[r2SCAN] Os3Hf3GeAs2 (space group P-62m, #189): atomic volume = 16.2 A^3/atom
[r²SCAN+U] Na3TlFe2O6 (space group C2/m), (131) surface: E_surf = 0.62 J/m2
[a search for surface states (r²SCAN)] pseudobrookite-type TiSc2O5 (remark: may differ on a face or cut of like energy): calculated surface electronic gap from a semilocal exchange-correlation functional = 3.37 eV
[r2SCAN] BaMg40Zn7N32 (space group Imm2), (010) surface: valence band maximum below the vacuum level = 3.33 eV
[RPBE] Hf4N5 (space group I4/m, #87) (remark: −0.24 eV on another face): RPBE-calculated hydrogen adsorption energy ΔE_H* = 0.11 eV
[r²SCAN+rVV10] GaAg (space group Pmmn, #59): atomic volume = 16.6 A^3/atom; vs experimental value: GaAg (Pm-3m): volume 15.94 Å³/atom (diffraction)
[r2SCAN] W2RbO6(11-20) surface (space group R3m, #160): E_surf = 0.72 J/m2
[r2SCAN] M'-type TaYO4: r2SCAN-calculated ε_inf = 4.32
[G0W0 from r²SCAN] β-Si3N4, start: r²SCAN: smallest vertical quasi-particle gap at the G₀W₀ level with an r²SCAN reference = 6.98 eV, G₀W₀/r²SCAN gap difference E_g(direct) − E_g(fundamental) = 0.23 eV; vs experimental value: Si3N4 (Fd-3m): band gap 4.85 eV (powder, soft X-ray emission and absorption)
[the study of doping limits (r²SCAN+rVV10, against HSE06's band edges)] GeP (space group P63/mmc, #194): p-type pinning energy relative to the VBM = -0.74 eV, n-type Fermi-level limit below E_C = -0.47 eV
[optB88-vdW] ordered HfSe1.5S1.5 (space group Pm, #6): formation energy per atom = -1.14 eV/atom
[r²SCAN+U] V4CoNiO12 (space group C2, #5) (remark: the magnetic order is undecided): net magnetization = 0.28 μB per atom
[r²SCAN+rVV10] GaHf4P(101) surface (space group P4/mcc, #124): workfunction = 3.61 eV
[r2SCAN] TaGeSi(0001) surface (space group P3212, #153): workfunction = 4.36 eV
[r2SCAN] NbCaO4(10-2) surface (space group P21/c, #14): molecular H2 adsorption energy (DFT, r2SCAN) = -0.12 eV
[r²SCAN+rVV10] Na4AgCl5 (space group Immm): shear modulus G = 16 GPa, Young's modulus E = 42 GPa
[the study of adsorption in BEEF-vdW (on RPBE's structures)] L12 PtFe3(111) surface: BEEF-vdW ensemble uncertainty in the O adsorption energy = 0.19 eV
[r2SCAN] FeSb3 skutterudite: pressure derivative of the highest zone-centre vibrational frequency = 7.23 cm⁻¹ per GPa, −∂ln ω/∂ln V of the highest-frequency phonon at Γ = 1.96, Raman pressure coefficient ∂ω/∂p (highest-frequency Raman line) = 4.17 cm⁻¹ per GPa, γ_min for Γ-point modes with ω > 50 cm⁻¹ = 0.44, hydrostatic bulk modulus = 71 GPa, highest zone-centre vibrational wavenumber excluding the longitudinal-optical (LO) shift = 263 cm^-1
[r2SCAN] ScMn4Al8 (space group I4/mmm): incompressibility = 99 GPa
[r²SCAN, against HSE06's band edges] Mo3Bi10O24 (space group C2, #5), Al interstitial: deepest defect transition level, from the nearer of the VBM and CBM = 1.41 eV
[r2SCAN] CoGe2(210) surface (space group Cmce, #64), no spin: workfunction = 4.75 eV
[r²SCAN+rVV10] Pb2K2Te3(110) surface (space group Pnma, #62): E_surf = 0.33 J/m2
[r2SCAN] ordered Ta0.5Nb0.5Al3 (space group P4/mmm, #123): D_calc = 5.76 g cm⁻³, decomposition energy (negative if stable) = -1 meV/atom, energy of cohesion = 4.92 eV/atom, density of states at the Fermi level = 0.14 per eV per atom
[r2SCAN] ordered Ta0.125Nb0.875(100) surface (space group I4/mmm, #139): workfunction = 4.61 eV